With HSE06, we obtain for the (100) Cs<sub>2</sub>SnCl<sub>2</sub>At<sub>2</sub> surface (I4/mmm) (11.1 Å thick film) a computed smallest valence-to-conduction band gap at the same k-point of 2.680 eV. Calculations on the (010) Ba<sub>2</sub>GeNAs surface (P2<sub>1</sub>/m) (4.2 Å thick film) with LDA yield a computed smallest valence-to-conduction band gap at the same k-point of 0.517 eV. With PBEsol, we obtain for the (100) face of potassium borohydride (KBH<sub>4</sub>) (P4<sub>2</sub>/nmc) (7.0 Å thick film) a computed smallest valence-to-conduction band gap at the same k-point of 5.139 eV. With sX-LDA, we obtain for the (11-20) face of barium hexafluoroplumbate (BaPbF<sub>6</sub>) (R-3) (11.1 Å thick film) a computed smallest valence-to-conduction band gap at the same k-point of 5.331 eV. With HSE12s+SOC, we obtain for a freestanding sheet of Sn<sub>3</sub>S<sub>3</sub>Se<sub>2</sub>Te (Cm) (thickness 1 layer) a computed smallest valence-to-conduction band gap at the same k-point of 0.710 eV. With HSE06, we obtain for Sr<sub>4</sub>BiBr<sub>5</sub> (C2/m) a computed smallest valence-to-conduction band gap at the same k-point of 1.925 eV. With HSE06, we obtain for the (010) Ag<sub>2</sub>SnTe<sub>3</sub> surface (Fdd2) (20.3 Å thick film) a computed smallest valence-to-conduction band gap at the same k-point of 0.732 eV. Calculations on Sn<sub>4</sub>SSe<sub>7</sub> (Cm) with HSE06+D3(BJ) yield a computed smallest valence-to-conduction band gap at the same k-point of 1.465 eV. Calculations on the (010) surface of LiLa2SbO6 (P21/c) (8.6 Å film) with HSE06 yield a computed smallest valence-to-conduction band gap at the same k-point of 4.055 eV. Calculations on the (110) surface of InGa2AlSe6 (C2/c) (8.4 Å film) with HSE06 yield a computed smallest valence-to-conduction band gap at the same k-point of 2.320 eV. Calculations on a freestanding sheet of GeRhTe<sub>3</sub> (R-3) (2-layer-thick film) with rMS-RPBEl yield a computed smallest valence-to-conduction band gap at the same k-point of 0.964 eV. Calculations on the (010) PbCd<sub>3</sub>S<sub>4</sub> surface (Cm) (6.3 Å thick film) with HISS+SOC yield a computed smallest valence-to-conduction band gap at the same k-point of 2.794 eV. Experiment gives bulk Sn (Fd-3m) a band gap of 0 eV (at an unstated temperature). With HSE06, we obtain for the (311) diamond cubic tin surface (d<sub>slab</sub> = 7.9 Å, hydrogen termination) a computed smallest valence-to-conduction band gap at the same k-point of 1.610 eV. With HLE16, we obtain for the (11-20) Mg<sub>2</sub>CdZn<sub>2</sub>Se<sub>5</sub> surface (R3m) (4.1 Å thick film) a computed smallest valence-to-conduction band gap at the same k-point of 3.392 eV. Calculations on the (100) Ba<sub>2</sub>TiSe<sub>4</sub> surface (I4/mmm) (9.8 Å thick film) with r2SCAN yield a computed smallest valence-to-conduction band gap at the same k-point of 0.587 eV. Calculations on the (100) CdHg<sub>4</sub>Se<sub>3</sub>Te<sub>2</sub> surface (Imm2) (4.5 Å thick film) with HSEsol yield a computed smallest valence-to-conduction band gap at the same k-point of 1.797 eV.